Cl6 Na1 Rb1 Te1 (#149), ε_[1-100] = -2.4%, uniaxial / PET-OMat-S (machine-learned potential) / volume 34.9 Å³/atom
Al1 Ga2 In1 O6 (#148) / DFT (r2SCAN) / volume 10.5 Å³/atom
Ba2 O5 Tl2 (#46) / DFT (r2SCAN) / volume 18.2 Å³/atom; vs experimental value: Ba2 O5 Tl2 (Pnma): volume 18.17 Å³/atom (diffraction)
Au1 Mg1 Pt1 Sc1 (#216), at the lattice parameters of MgScPtCu / r2SCAN-L / density of states within about 0.2 eV of the Fermi level 0.465 states/eV per atom / mean Fermi velocity 8.135 10⁵ m/s
ScTiFe4 (F-43m) / SevenNet-0 (machine-learned potential) / shear modulus (Hill average) 47.37 GPa / Young's modulus (Hill average) 128.6 GPa / elastic constant C11 195.2 GPa / elastic constant C12 127.2 GPa / elastic constant C44 59.12 GPa / Poisson's ratio (Hill average) 0.357
O3 Y2 Zr1 (#139) / DFT (r2SCAN) / energy of formation -2.83 eV/atom
As1 Ga3 P2 (#156), biaxial ε_∥ = -2.25%, (0001) plane / GW (G₀W₀@PBE) / calculated smallest direct gap 1.942 eV
Ca1 Se2 (#63) / DFT-PBEsol / energy of formation -1.20 eV/atom